Computed values

At the DFT (r2SCAN) level, the point defect Xe_i^{0} in Cu2Hf3Zn3 in No. 189 (24-atom cell) shows a DOS near EF (about ±0.4 eV) of 0.547 states/eV per atom.
According to HSE06+D3, the point defect Te_Hf in HfS3 in No. 11 (1 in 8) has a calculated largest energy gap near the Fermi level of 1.954 eV and a calculated E_gap (HOMO-LUMO) of 1.954 eV. In the lab, undoped HfS3 (monoclinic P2_1/m, P21/m) shows a band gap of 2.45 eV (single crystal, UV-VIS absorption).
According to optB88-vdW, HfInN2 in No. 129 has a calculated Eg of 0.00 eV.
According to DFT (LDA), the point defect Sn_As (site 2 of 2) in As3Cs2 in No. 69 (1 in 18) (remark: doubtful: the moment doesn't fit the electron count, so bands are partly filled on this k-mesh) has a calculated largest energy gap near the Fermi level of 0.211 eV and a calculated E_gap (HOMO-LUMO) of 0.000 eV.
According to DFT (r2SCAN), a two-dimensional crystal of Au2BrI in No. 101 (1 layer) has an electron band mass of 1.34 m0.
At the hybrid DFT (HSE06) level, the point defect Co_Ru in BGa2Ru2Y in No. 123 (1 in 8) shows a substitution energy E_sub of 1.11 eV.
According to DFT (PBEsol), CaSc4Zn5(101) in No. 123 (13.2 Å film) has a work function φ of 3.46 eV.
According to PET-OMat-S (machine-learned potential), Nb substituting for Hf in Hf2MnPd9 in P4/mmm (1 in 4) has a substitution energy E_sub of 1.83 eV.